Calculated properties

formula; space group; case; method; remark; result; measured
Lu3CuO6; P-1; +3% uniaxial strain along [010]; r²SCAN; -; mean electron effective mass 1.72 electron masses; -
orthorhombic Ba-Cu-Pd-Zn compound Ba₂CuPd₃Zn₄; C222, no. 21; -; HSE06; -; volume 21.6 Å³ per atom; -
rhombohedral BaCaAsBr; R3̄m, no. 166; -; LAK; -; mean electron effective mass 0.69 electron masses; -
monoclinic Ag₂SbAlTe₄; C2, no. 5; -; r2SCAN+D3(BJ); doubtful: it includes the strain energy of another functional's geometry; formation energy -0.13 eV per atom; -
orthorhombic magnesium manganite; Cmcm, no. 63; -; PBEsol; -; volume 9.3 Å³ per atom; MgMn2O4 (I41/amd): volume = 10.88 Å³/atom (diffraction)
monoclinic Zr-Au-Cd compound Zr₂Au₄Cd₃; C2/m, no. 12; -; r²SCAN; -; density of states within about 0.2 eV of the Fermi level 0.417 states/eV per atom; -
C8H6O4; P-1; -; rVV10; without LO-TO splitting; highest zone-center phonon frequency 3157 cm⁻¹; -
Hf5Al; P-62m; -; r²SCAN; -; density of states within about 0.2 eV of the Fermi level 0.615 states/eV per atom; -
monoclinic PbHg₂ZnSe₄ (lead mercury zinc selenide); Pm, no. 6; -; SevenNet-l3i5 (machine-learned potential); without LO-TO splitting; highest zone-center phonon frequency 182 cm⁻¹; -
triclinic Sr₂LaRuO₆ (strontium lanthanum ruthenium oxide); P1̄, no. 2; -; HSE06; -; largest spin moment on one atom 2.226 μB; -
cubic La₂SbSe; Fd3̄m, no. 227; -; sX-LDA; -; density of states within about 0.4 eV of the Fermi level 0.372 states/eV per atom; -
orthorhombic NbCr₃C₄ (niobium chromium carbide); Fmm2, no. 42; -; PET-OMat-S (machine-learned potential); -; "shear modulus (Hill average) 232.6 GPa; Young's modulus (Hill average) 564.4 GPa; Poisson's ratio (Hill average) 0.213; longitudinal speed of sound in a polycrystal 9.720 km/s; transverse speed of sound in a polycrystal 5.870 km/s; elastic Debye temperature 924.4 K"; -